Sn3Si5 (space group Cmm2) by SCAN -> cell volume per atom 25.0 Å^3/atom
Ga2LuYO6 (space group I-42m, No. 121), at p = 10 GPa by GGA-PBE -> cell volume per atom 10.6 Å^3/atom
fcc Ca by r²SCAN -> cell volume per atom 43.2 Å^3/atom [experiment: volume 43.93 Å³/atom (298 K, diffraction)]
PtTaAs2Br2 (space group Pm, No. 6) by LDA -> cell volume per atom 21.5 Å^3/atom
In2O (space group Pn-3m, No. 224) by optB88-vdW+U -> cell volume per atom 22.7 Å^3/atom
Cr4Mo4CN7 (space group P3m1, No. 156), ε_biax = -1% in the (0001) plane by GGA-PBE (remark: doubtful) -> cell volume per atom 9.0 Å^3/atom
In4Ag6AuNi (space group Cm, No. 8), ε_biax = -1% in the (010) plane by GGA-PBEsol -> cell volume per atom 17.5 Å^3/atom
ZrBaO3 (space group I4/mcm, No. 140) by PET-MAD-S 1.6+D3(BJ) (machine-learned potential) -> cell volume per atom 14.7 Å^3/atom [experiment: ZrBaO3 (Pm-3m): volume 14.73 Å³/atom (diffraction)]
V2CN (space group P4/mmm) by GFN1-xTB (tight binding) -> cell volume per atom 8.5 Å^3/atom
SnPN3 (space group Amm2, No. 38) by PET-OMat-S (machine-learned potential) -> cell volume per atom 14.1 Å^3/atom
AlTi2Hf2N3 (space group P63/mmc, No. 194), ε_biax = -1% in the (0001) plane by PET-MAD-S 1.6 (machine-learned potential) -> cell volume per atom 12.3 Å^3/atom
Si6Ge3CSn2 (space group Cm, No. 8) by r²SCAN -> cell volume per atom 21.0 Å^3/atom
Cd2SeSO8 (space group Pm, No. 6) by SevenNet-0 (machine-learned potential) -> cell volume per atom 13.7 Å^3/atom
Mo4WTa3N4 (space group P4mm, No. 99), ε_biax = +1.5% in the (001) plane by PET-MAD-S 1.6 (machine-learned potential) -> cell volume per atom 12.5 Å^3/atom
rutile VO2 (space group P42/mnm, No. 136) by PET-OMat-S (machine-learned potential) (remark: doubtful: it relaxed to a cell whose proportions differ from the given one's by over 8%) -> cell volume per atom 10.3 Å^3/atom [experiment: volume 9.77 Å³/atom (diffraction)]
ZnCuSe2 (space group Pmc21, No. 26) by GGA-PBEsol -> cell volume per atom 21.3 Å^3/atom